In2Ti3TeO12 in P1, #1 by r2SCAN -> total magnetic moment per atom 0.0 μB/atom
YPd2In in Fm-3m by PBE -> total magnetic moment per atom 0.0 μB/atom
CsNaTe in P4/nmm, #129 by HSE06 -> total magnetic moment per atom 0.0 μB/atom
V9O10 in P-1, #2 by r2SCAN+U -> E_f -2.2 eV atom⁻¹
aluminium metaborate in P21, #4 by HSE06 -> computed Eg 8.4 eV
Mn4FeCo2Pt in P4/nmm, #129 by r2SCAN -> cell volume per atom 13 Å^3/atom
Na4CoO4 in P-1 by PBE -> maximum atomic magnetic moment μ_max 2.80 μ_B, magnetization 0.00 T, ferromagnetic stabilization energy relative to the lowest competing magnetic order -22 meV per magnetic atom
V2Mo2O11 in P-1 by r2SCAN+rVV10 -> computed Eg (direct) 1.67 eV
bromine mononitrate in P212121, #19 by r2SCAN+rVV10 -> density ρ 2.84 g cm⁻³, signed distance to the hull of all other phases (positive above) 69 meV per atom, E_coh 3.05 eV atom⁻¹
TlC4F in P1, #1 by r2SCAN+rVV10 -> density ρ 5.29 g cm⁻³, E_coh 6.26 eV atom⁻¹
bismuth oxide fluoride in P4mm, #99 by PBE -> cell volume per atom 16 Å^3/atom [experiment: BiOF (P4/nmm): volume = 14.66 Å³/atom (diffraction)]
BiGaO3 in P4mm, #99, non-spin-polarized by r2SCAN -> cell volume per atom 13 Å^3/atom
Zn2GeON2 in Cmc21 by r2SCAN -> total magnetic moment per atom 0.0 μB/atom
WC-type niobium mononitride by r2SCAN -> total magnetic moment per atom 0.0 μB/atom
samarium orthoborate in Pnma, #62 by PBE (remark: 4f moments left out) -> total magnetic moment per atom 0.0 μB/atom
niobium oxydichloride in C2, #5 by PBE -> density ρ 3.07 g cm⁻³, signed distance to the hull of all other phases (positive above) -43 meV per atom, E_coh 5.10 eV atom⁻¹
KLi3TiO4 in Fmm2, #42 by r2SCANh -> E_f -2.5 eV atom⁻¹
LuNi2As2 in I4/mmm, #139 by r2SCAN -> density ρ 9.52 g cm⁻³, signed distance to the hull of all other phases (positive above) 108 meV per atom, E_coh 4.60 eV atom⁻¹, total density of states (TDOS) at EF 0.31 per eV per atom
LuPdAl in P63/mmc by r2SCAN -> cell volume per atom 19 Å^3/atom
BaTb2O4 in Pnma, #62 by r2SCAN+rVV10 -> density ρ 7.90 g cm⁻³, signed distance to the hull of all other phases (positive above) -41 meV per atom
LaIBr2 in Cmcm by HSE06 -> computed Eg (direct) 3.32 eV
KMn2AsS in I4mm, #107 by r2SCAN+rVV10 -> maximum atomic magnetic moment μ_max 3.87 μ_B, magnetization 0.00 T, ferromagnetic stabilization energy relative to the lowest competing magnetic order -521 meV per magnetic atom
CsSn6 in Fm-3, #202 by r2SCAN -> cell volume per atom 49 Å^3/atom
LiPbOBr in Pnma, #62 by r2SCAN+rVV10 -> total magnetic moment per atom 0.0 μB/atom